crystal & symmetry & case & functional & remark & result & experiment \\
\hline
C3H9ClSi & P21/m & at 8 GPa & TM & - & calculated smallest direct gap 6.242 eV & - \\
ZnPbO3 & R32, no. 155 & - & DFT-HSE06 & - & calculated smallest direct gap 1.320 eV & - \\
WS2F2 & Cmcm, no. 63 & - & r²SCAN+rVV10 & doubtful: two programs disagree under rev-vdW-DF2 & calculated smallest direct gap 1.624 eV & - \\
Co4AsP3S4 & Cm & - & Hartree-Fock & doubtful & calculated smallest direct gap 8.799 eV & - \\
Na4BaAs2 & R-3m, no. 166 & (10-10) biaxial strain, ε∥ = +3%, ε⊥ = 0 & HLE16 & - & calculated smallest direct gap 1.177 eV & - \\
B4P3Sb & Amm2, no. 38 & - & GFN1-xTB (tight binding) & - & calculated smallest direct gap 1.162 eV & - \\
α-silver gallium oxide & - & (0001) in-plane biaxial strain of +0.75% & DFT-HSE06 & - & calculated smallest direct gap 3.454 eV; energy relative to the unstrained cell 1.161 meV/atom; mean in-plane stress, positive in tension 2.267 GPa & unstrained AgGaO2 (Pna21): band gap 2.2 eV (powder) \\
ordered HgTe0.5S0.5 & P1, no. 1 & +3.6% strain along the [100] axis, no transverse cell relaxation & DFT-r2SCAN & - & calculated smallest direct gap 1.108 eV & - \\